Calculated properties

## Mg6SeTe5 (P-3m1)
PBEsol results
density: 4.812 g/cm³
mean distance to the nearest neighbour: 2.907 Å
lattice constant a: 4.125 Å
lattice constant c: 20.20 Å
mean distance from the Mg site to its 6 nearest neighbours: 2.917 Å

## PdCuSnBi (Pmm2)
PBE results
density: 9.591 g/cm³
mean distance to the nearest neighbour: 2.727 Å
lattice constant a: 4.256 Å
lattice constant b: 5.536 Å
lattice constant c: 7.314 Å
mean distance from the Pd site to its 8 nearest neighbours: 2.810 Å

## Hg5PbS2Se4 (Cm)
PBEsol results
density: 7.684 g/cm³
mean distance to the nearest neighbour: 2.610 Å
lattice constant a: 18.85 Å
lattice constant b: 4.297 Å
lattice constant c: 8.576 Å
β of the conventional cell: 98.30 °

## ZrWSTe3 (P3m1)
rVV10 results
density: 7.269 g/cm³
mean distance to the nearest neighbour: 2.758 Å
lattice constant a: 3.609 Å
lattice constant c: 13.97 Å
mean distance from the Zr site to its 6 nearest neighbours: 2.907 Å

## GeNbCSn (Pmm2), pressure: 4.5 GPa
PBEsol results
density: 6.655 g/cm³
mean distance to the nearest neighbour: 2.215 Å
mean distance from the Nb site to its 2 nearest neighbours: 2.045 Å

## ScPS4 (I-4)
r²SCAN results
density: 2.330 g/cm³
mean distance to the nearest neighbour: 2.121 Å
lattice constant a: 6.039 Å
lattice constant c: 7.978 Å
mean distance from the Sc site to its 4 nearest neighbours: 2.508 Å

## FePd (P-6m2)
PBEsol results
density: 10.19 g/cm³
mean distance to the nearest neighbour: 2.634 Å
lattice constant a: 2.675 Å
lattice constant c: 4.268 Å
mean distance from the Pd site to its 12 nearest neighbours: 2.655 Å

## Zr2HfBa3O9 (P4/mmm)
PBE results
density: 6.732 g/cm³
mean distance to the nearest neighbour: 2.283 Å
lattice constant a: 4.224 Å
lattice constant c: 12.68 Å
mean distance from the Zr site to its 5 nearest neighbours: 2.114 Å

## ReWTe4 (P-6m2)
rev-vdW-DF2 results
density: 9.483 g/cm³
mean distance to the nearest neighbour: 2.720 Å
lattice constant a: 3.600 Å
lattice constant c: 13.74 Å
mean distance from the Te site to its 3 nearest neighbours: 2.720 Å

## B2 PdMn (Pm-3m)
PBEsol results
remark: not the ground state
density: 9.254 g/cm³
mean distance to the nearest neighbour: 2.659 Å
lattice constant a: 3.071 Å
mean distance from the Mn site to its 8 nearest neighbours: 2.659 Å
experimental value: a = 3.15 Å (diffraction)

## Al3Ag (P4/mmm)
PBEsol results
density: 4.811 g/cm³
mean distance to the nearest neighbour: 2.822 Å
lattice constant a: 2.855 Å
lattice constant c: 7.998 Å
mean distance from the Ag site to its 12 nearest neighbours: 2.825 Å

## Al2In3P2As3 (R3m)
r²SCAN results
density: 4.538 g/cm³
mean distance to the nearest neighbour: 2.491 Å
lattice constant a: 4.138 Å
lattice constant c: 50.73 Å
mean distance from the Al site to its 4 nearest neighbours: 2.483 Å

## SiGe (P63/mmc)
r²SCAN results
density: 4.704 g/cm³
mean distance to the nearest neighbour: 2.611 Å
lattice constant a: 3.745 Å
lattice constant c: 5.855 Å
shortest distance from Si to another atom: 2.611 Å

## ordered W0.5Mo0.5S2 (P-3m1)
rev-vdW-DF2 results
density: 6.305 g/cm³
mean distance to the nearest neighbour: 2.413 Å
lattice constant a: 3.168 Å
lattice constant c: 24.72 Å
mean distance from the S site to its 3 nearest neighbours: 2.413 Å

## ordered PbS0.5Se0.5 (Pmm2), pressure: 1.5 GPa
rVV10 results
density: 7.745 g/cm³
mean distance to the nearest neighbour: 3.038 Å
shortest distance from Pb to another atom: 3.038 Å

## Te4Se5 (P1), P1 atomic arrangement with 22% mixed pairs
PBEsol results
density: 6.057 g/cm³
mean distance to the nearest neighbour: 2.606 Å
lattice constant a: 6.880 Å
lattice constant b: 6.882 Å
lattice constant c: 6.883 Å

## NaBaZrBiO6 (F-43m)
LDA results
density: 6.565 g/cm³
mean distance to the nearest neighbour: 2.230 Å
lattice constant a: 8.258 Å
mean distance from the Bi site to its 6 nearest neighbours: 2.074 Å

## ordered PbGe2.5Si2.5 (P3m1)
r²SCAN results
density: 5.239 g/cm³
mean distance to the nearest neighbour: 2.433 Å
lattice constant a: 4.088 Å
lattice constant c: 20.10 Å
mean distance from the Pb site to its 4 nearest neighbours: 2.673 Å

## AlIrCu (Pmmm)
PBEsol results
density: 9.744 g/cm³
mean distance to the nearest neighbour: 2.495 Å
lattice constant a: 2.780 Å
lattice constant b: 4.105 Å
lattice constant c: 4.223 Å
mean distance from the Ir site to its 10 nearest neighbours: 2.559 Å

## VNa2F6 (P-31m)
PBE results
density: 2.922 g/cm³
mean distance to the nearest neighbour: 1.977 Å
lattice constant a: 5.442 Å
lattice constant c: 4.674 Å
shortest distance from V to another atom: 1.874 Å

## ReSnPtS6 (P3m1)
rev-vdW-DF2 results
density: 6.466 g/cm³
mean distance to the nearest neighbour: 2.462 Å
lattice constant a: 3.545 Å
lattice constant c: 16.34 Å
mean distance from the Re site to its 6 nearest neighbours: 2.434 Å

## CuAg2Sb (Pmm2)
PBE results
density: 9.010 g/cm³
mean distance to the nearest neighbour: 2.846 Å
lattice constant a: 4.614 Å
lattice constant b: 6.024 Å
lattice constant c: 5.319 Å
mean distance from the Sb site to its 12 nearest neighbours: 2.991 Å

## stannite SnZnCu2S4
PBEsol results
density: 4.693 g/cm³
mean distance to the nearest neighbour: 2.301 Å
lattice constant a: 5.374 Å
lattice constant c: 10.77 Å
mean distance from the Zn site to its 4 nearest neighbours: 2.335 Å
experimental value: density = 4.54 g/cm³ (kesterite, powder, measured density, not X-ray, direct density measurement), a = 5.427, c = 10.848 Å (kesterite, powder, X-ray diffraction)

## Pd3In2CuSn2 (Pmm2)
PBEsol results
density: 9.626 g/cm³
mean distance to the nearest neighbour: 2.733 Å
lattice constant a: 4.371 Å
lattice constant b: 6.343 Å
lattice constant c: 5.288 Å
mean distance from the In site to its 12 nearest neighbours: 3.004 Å